Calculated properties

When PbSb2Si [R3m, No. 160] is calculated with GGA-PBEsol, the formation energy from the elements is 0.34 eV per atom.
When MoS4Sn [P-6m2, No. 187] ((0001) biaxial strain, ε = +0.75%) is calculated with PET-MAD-S 1.6+D3(BJ) (machine-learned potential) (remark: without LO-TO splitting), the highest optical phonon frequency at Γ is 408 cm⁻¹.
We ran GGA-PBEsol on Na2AuClBr2 [P3m1] and found that its me* is 0.32 m_0.
We ran MACE-MPA-0 (machine-learned potential) on Co2CuNi [R3m, No. 160] ((10-10) biaxial strain, ε = +2.4%) and found that its strain energy Es is 12.19 meV per atom and its mean in-plane normal stress in the tension-positive convention is 6.925 GPa.
When NaBiO3 [C2/m] is calculated with r²SCAN, the atomic volume is 15.0 Å^3/atom. In experiments on NaBiO3 (R-3), the volume is 14.30 Å³/atom (diffraction).
When IGZO [R3m, No. 160] ((0001) biaxial strain, ε = +1.6%) is calculated with PBE+D3 (remark: doubtful), the harmonic mean of the directional hole effective masses is 1.004 m_0.
We ran LAK on monoclinic C5Nb6 and found that its density of states N(E) averaged over approximately EF ± 0.4 eV is 0.334 states/eV per atom.
We ran GGA-PBE on Al2BaO6Sn [R3, No. 146] and found that its harmonic mean of the directional hole effective masses is 1.390 m_0.
We ran GGA-PBE on ordered Mg0.25Cd0.5Hg0.25Se [Pmm2, No. 25] (under uniaxial strain of +3% in the [010] direction) and found that its calculated band-gap energy is 0.43 eV.
We ran DFT-LDA on ordered YSc0.5In0.5N2 [P4mm, No. 99] (remark: doubtful: the gap is so narrow that the bands may be inverted) and found that its me* is 0.18 m_0.
When chalcopyrite beryllium silicon nitride (under uniaxial strain of +1.2% in the [001] direction) is calculated with GGA-PBE, the unit-cell parameter a is 4.060 Å, the lattice parameter c is 8.265 Å, the density ρ is 3.175 g/cm³, the nearest-neighbor distance averaged over all atoms is 1.763 Å, the minimum first-shell distance around Be is 1.780 Å and the maximum first-shell bond length around beryllium is 1.780 Å. Experimentally, unstrained BeSiN2 (wurtzite, P63mc) has a density of 3.24 g/cm³ (calculated from lattice parameters, X-ray).
We ran PBEsol+D3(BJ) on AsIn3Sb2 [I-4m2, No. 119] and found that its atomic volume is 31.9 Å^3/atom.
We ran r²SCAN on ordered KCl0.75Br0.25 [R-3m, No. 166] and found that its softest optical mode frequency at q = 0 (negative if unstable) is 52.71 cm⁻¹ and its average ε∞ is 2.303.
When Ge2SbTa [R3m, No. 160] is calculated with GGA-PBEsol, the density of states N(E) averaged over approximately EF ± 0.2 eV is 0.552 states/eV per atom and the ⟨vF⟩ is 3.836 10⁵ m/s.
We ran PET-OMat-S (machine-learned potential) on Ge3HfNi6Si3 [P-6m2, No. 187] and found that its atomic volume is 12.9 Å^3/atom.
We ran GGA-PBEsol on GeSbScTe4 [I-4m2, No. 119] and found that its unit-cell parameter a is 5.942 Å, its lattice parameter c is 11.68 Å, its density ρ is 6.041 g/cm³ and its nearest-neighbor distance averaged over all atoms is 2.889 Å.